First-principles data

r2SCAN meta-GGA gives Br3 Rb1 Yb1 (space group Pm-3m) a volume of 35.3 Å³ per atom.
PET-MAD-S 1.6 (machine-learned potential) gives Ag1 Ba1 N1 (space group C2/c) a volume of 22.7 Å³ per atom.
PET-OMAD-S (machine-learned potential) predicts that Ag1 V7 (space group I4/mmm) has a volume of 13.4 Å³ per atom.
HSE06 hybrid DFT predicts that chalcopyrite CdSiAs2 (+1% strain applied along the [001] axis) has a volume of 24.0 Å³ per atom.
r2SCAN meta-GGA gives Co6 P4 Zr1 (space group P-6m2) (+1.2% (10-10) biaxial strain) a volume of 11.4 Å³ per atom.
r2SCAN meta-GGA gives Co1 Cu1 Ru2 Ta4 (space group Amm2) a volume of 15.3 Å³ per atom.
r2SCAN+SOC predicts that Br3 Cs1 Yb1 (space group Pm-3m) has a volume of 36.0 Å³ per atom.
DFT (PBEsol) gives Mg3Sc2O6 (space group R3m) a volume of 12.1 Å³ per atom.
DFT (PBEsol) predicts that ordered MgS0.5Se0.5 (space group Pmmn) has a volume of 18.8 Å³ per atom.
r2SCAN meta-GGA predicts that KNaSrCaCl6 (space group R3) has a volume of 29.7 Å³ per atom.
HSE06 hybrid DFT gives Co1 Mo1 Ru3 Ti3 (space group P4mm) (remark: doubtful) a volume of 14.1 Å³ per atom.
DFT (PBEsol) predicts that Cl6 Cu1 Na2 Sn1 (space group R3) (at 0.5 GPa) has a volume of 23.1 Å³ per atom.
MACE-MPA-0 (machine-learned potential) predicts that Al4 Sb1 Se3 (space group I4/mmm) has a volume of 21.0 Å³ per atom.
r2SCAN+D3(BJ) gives In3GaSe3S (space group Cm) (-1% biaxial strain in the (100) plane) a volume of 27.1 Å³ per atom.
rVV10 gives C16H4F6P2S2 (space group P-1) (remark: doubtful: the cell isn't fully relaxed) a volume of 12.3 Å³ per atom.
DFT (PBEsol) predicts that C2 In1 Pb1 Sc4 (space group P-6m2) has a volume of 18.2 Å³ per atom.
HSE06 hybrid DFT predicts that Al1 Ga1 Hg1 Se3 Te1 (space group P1) has a volume of 27.9 Å³ per atom.
r2SCAN meta-GGA predicts that Rh2NiCuAl4 (space group Amm2) (at 10 GPa) has a volume of 12.2 Å³ per atom.
HISS+SOC predicts that Al3 Ga1 P3 Sb1 (space group R3m) has a volume of 22.2 Å³ per atom.
r2SCAN meta-GGA predicts that Ca1 Y3 Zn8 (space group R3m) has a volume of 19.0 Å³ per atom.
PET-OMat-S (machine-learned potential) gives Hg4 S1 Se1 Te2 (space group C2/m) a volume of 26.2 Å³ per atom.
HSE06 hybrid DFT gives B1 Si1 Ti3 (space group Cmcm) (at 2 GPa) a volume of 13.8 Å³ per atom.
r2SCAN+rVV10 predicts that C8H5FN4 (space group P-1) (at 3 GPa) has a volume of 8.6 Å³ per atom.
r2SCAN meta-GGA gives K1 Nb1 O3 (space group Amm2) (at 10 GPa) a volume of 12.2 Å³ per atom. When K1 Nb1 O3 (Amm2) at ambient pressure is measured, the volume is 12.94 Å³/atom (diffraction).
DFT-LDA predicts that Hg1 Se3 Sn2 (space group I4/mmm) has a volume of 24.3 Å³ per atom.
SevenNet-l3i5 (machine-learned potential) predicts that F6 Pd1 Rb1 (space group R-3m) has a volume of 16.6 Å³ per atom.
r2SCAN+D3(BJ) gives Nb1 S2 (space group R-3m) (+2.4% (0001) biaxial strain) a volume of 20.6 Å³ per atom.
r2SCAN meta-GGA predicts that Ga1 Pt2 Sn1 (space group Fdd2) has a volume of 18.5 Å³ per atom.
MACE-MPA-0 (machine-learned potential) gives Cd2Zn3S3Te2 (space group R3m) a volume of 26.5 Å³ per atom.
PET-OMat-S (machine-learned potential) predicts that B4 Mo3 Pt1 (space group Pmmm) (+1% strain applied along the [100] axis) has a volume of 10.5 Å³ per atom.
PET-OMat-S (machine-learned potential) predicts that As2 Cu4 Sc1 (space group P42/mnm) has a volume of 14.8 Å³ per atom.
MACE-MPA-0 (machine-learned potential) gives Al5 Pt2 Ti3 (space group P4/mmm) a volume of 15.5 Å³ per atom.